Computed values

rev-vdW-DF2 run on Cr2O5 (dichromium pentoxide) [Pmmn, orthorhombic] (remark: doubtful) finished: formation energy = -1.9 eV/atom
PBEsol+D3 run on ordered InTe0.5Se0.5 [P3m1, trigonal] (remark: doubtful: it includes the strain energy of another functional's geometry) finished: formation energy = -0.4 eV/atom
PBE run on RhRu2 [P-3m1, trigonal] finished: formation energy = 0.0 eV/atom
PBEsol run on Cd2PSbSr [P3m1, trigonal] finished: formation energy = -0.5 eV/atom
PET-OMat-S (machine-learned potential) run on Mo2N [R-3m] finished: formation energy = -0.3 eV/atom; vs observed: Mo2N (I41/amd): formation enthalpy = -69.61 kJ/mol (powder, 298 K, combustion calorimetry)
PET-OMat-S (machine-learned potential) run on N2NbV [P-6m2, hexagonal] finished: formation energy = -1.1 eV/atom
PBEsol run on ordered HfTa0.25Nb0.75Re [P2/m, monoclinic] finished: formation energy = -0.3 eV/atom
PET-OMAD-S (machine-learned potential) run on ordered Cs0.25K0.75Cl0.5I0.5 [I4/mmm, tetragonal] finished: formation energy = -1.8 eV/atom
SevenNet-0 (machine-learned potential) run on B2InMnV [C2/m, monoclinic] (remark: doubtful: it relaxed to a cell whose proportions differ from the given one's by over 8%) finished: formation energy = -0.4 eV/atom
PBE+D3(BJ) run on 1T-PtSSe finished: formation energy = -0.4 eV/atom
SevenNet-0 (machine-learned potential) run on CdAl2O4 (cadmium aluminate) [Cmcm, orthorhombic] finished: formation energy = -2.4 eV/atom; vs observed: CdAl2O4 (Fd-3m): formation enthalpy = -1917 kJ/mol (298 K, Kubaschewski's thermochemical tables)
PET-OMat-S (machine-learned potential) run on C3NNb4 [Pm-3m, cubic] finished: formation energy = -0.6 eV/atom
LDA run on GaInN3Sc [Cm, monoclinic] (remark: doubtful: it includes the strain energy of another functional's geometry) finished: formation energy = -1.0 eV/atom
AM05 run on S4V5 [I4/m, tetragonal] (remark: doubtful: it includes the strain energy of another functional's geometry) finished: formation energy = -1.0 eV/atom
PET-MAD-S 1.6 (machine-learned potential) run on ordered Ta0.5Nb0.5P [Pc, monoclinic] finished: formation energy = -1.1 eV/atom
PET-OMat-S (machine-learned potential) run on S2Se4Sn3 [C2/m, monoclinic] (remark: doubtful: it includes the strain energy of another functional's geometry) finished: formation energy = -0.3 eV/atom